DFT results

MgCd2SeTe2 (space group Cm, monoclinic), (0 1 0)-oriented surface, 11.2 Å thin film
functional: HSE06@PBE
calculated band gap: 2.39 eV

ordered Hf0.75Zr0.25O2 (space group P-4m2, tetragonal)
functional: HSE06@PBE
calculated widest gap near the Fermi level: 6.396 eV
calculated gap between filled and empty levels: 6.396 eV

rocksalt sodium iodide, (1 1 0)-oriented surface, 11.3 Å thin film
functional: DFT (r2SCAN)
calculated band gap: 3.92 eV
expt.: bulk NaI (Fm-3m): band gap 5.8 eV

BaPbTi2O6 (space group I4mm), F substituting for O (next to 1 Ti), 1 in 18
functional: SevenNet-0 (machine-learned potential)
substitution energy: -0.36 eV

titanium monosilicide (TiSi) (space group Cmmm, orthorhombic), (1 0 0)-oriented surface, 10.9 Å thin film
functional: DFT (PBE)
work function: 3.87 eV

beta-antimony dioxide
functional: DFT (PBEsol)
calculated widest gap near the Fermi level: 2.275 eV
calculated gap between filled and empty levels: 2.275 eV
expt.: SbO2 (Pna21): band gap 3.26 eV (powder, UV-vis absorption at room temperature)

TaNbC2 (space group P-6m2)
functional: WC
density of states within about 0.2 eV of the Fermi level: 0.434 states/eV per atom
mean Fermi velocity: 6.168 10⁵ m/s

aluminium orthophosphate (AlPO4) (space group I-4, tetragonal), biaxially strained by -1% in the (001) plane
functional: PBE0@PBE
calculated widest gap near the Fermi level: 8.407 eV
calculated gap between filled and empty levels: 8.407 eV
expt.: unstrained AlPO4 (phase not stated): optical gap 8.1 eV

ordered Sr0.5Ca0.5 (space group P4/mmm, tetragonal)
functional: DFT (PBE)
remark: doubtful
Drude plasma energy (mean over directions): 2.919 eV

In2SbBi, Sn dopant on a Bi site (Sn(Bi)) (site 2 of 3) in a sheet, 1 of 6 replaced
functional: DFT (LDA)
remark: doubtful: it includes the strain energy of another functional's geometry
substitution energy: 0.33 eV

ordered AlP0.5As0.5 (space group P-4m2, tetragonal)
functional: DFT (LDA)
lattice constant a: 3.913 Å
lattice constant c: 5.536 Å

rutile vanadium(IV) oxide (space group P4_2/mnm, tetragonal), neutral missing vanadium atom (Va(V)), cell size N_atoms = 24
functional: LAK
density of states within about 0.4 eV of the Fermi level: 0.238 states/eV per atom
spin polarisation near the Fermi level: 89.56 %
largest spin moment on one atom: 0.790 μB

ilmenite-type lithium metaniobate, F dopant on an O site (F(O)), 1 of 24 replaced
functional: DFT (PBE)
remark: doubtful: it includes the strain energy of another functional's geometry
substitution energy: 0.32 eV

ordered Sn0.25Ge0.75S0.5Se1.5, two-dimensional (2D) nanosheet
functional: DFT (r2SCAN)
remark: doubtful
ionization potential: 5.94 eV

ordered Hf0.75Zr0.25S1.25Se0.75 (space group Pm, monoclinic), two-dimensional (2D) nanosheet, 1 ML
functional: r²SCAN+rVV10
ionization potential: 6.24 eV

ordered In0.5Ga0.5Te (space group R-3m, rhombohedral), (11-20)-oriented surface, 8.5 Å thin film
functional: r²SCAN+SOC
work function: 4.68 eV